DFT results

vdW-DF3-opt2 gives rhombohedral MgSc2HfO6 [R-3] a mean atomic volume of 12.1 Å3/atom.
r²SCAN+rVV10 gives tetragonal V3NbFe2 [P4/mmm] (remark: doubtful) a mean atomic volume of 13.7 Å3/atom.
r2SCAN gives orthorhombic Ni3AgCuGa3 [Pmm2] (at 12 gigapascals) a mean atomic volume of 12.1 Å3/atom.
SevenNet-0 (machine-learned potential) predicts that La4O3 [I4/mmm] (+1% biaxial strain in the (001) plane) has a mean atomic volume of 20.1 Å3/atom.
PBEsol predicts that La2Zn2Cu [C2/m] has a mean atomic volume of 22.2 Å3/atom.
r2SCAN predicts that orthorhombic Hf2NbFe4Ge4 [Immm] (moments aligned ferromagnetically) has a mean atomic volume of 15.0 Å3/atom.
WC predicts that cubic CsBaHgBi [F-43m] has a mean atomic volume of 39.3 Å3/atom.
PBEsol predicts that CsMnCl3 [Pm-3m] (+3% biaxial strain in the (001) plane) has a mean atomic volume of 26.1 Å3/atom. In experiments on unstrained CsMnCl3 (R3m), the volume is 28.11 Å³/atom (diffraction).